Calculated properties

With GGA-PBEsol, we obtain for a neutral missing Se atom (site 2 of 6) in HfS₂Se₆Zr₃ [Pm, monoclinic] (relative to the pure elements, supercell of 24 atoms) (remark: doubtful: it includes the strain energy of another functional's geometry) a formation enthalpy of 3.41 eV.
With DFT-LDA, we obtain for the (1 0 0) surface plane of Cu2Sb-type manganese aluminum germanide (9.6 Å slab) a magnetization M of 0.72 μB/atom.
As measured, GePdTi (P-62m) has a = 6.603, c = 3.7 Å (293 K, diffraction). With GGA-PBEsol, we obtain for GePdTi [P6̄2m, hexagonal] a lattice constant a of 6.554 angstrom, a c of 3.689 angstrom, a calculated density of 8.238 g/cm^3, a nearest-neighbor distance averaged over all atoms of 2.550 angstrom and an average distance from Pd to its 4 nearest neighbors of 2.486 angstrom.
With GGA-PBE, we obtain for a neutral missing C atom (site 1 of 8) in C₂SiTi [P3m1, trigonal] (48-atom host supercell) an average outward movement of the atoms coordinating the defect site of -0.032 angstrom and a largest host-atom relaxation distance of 0.088 angstrom.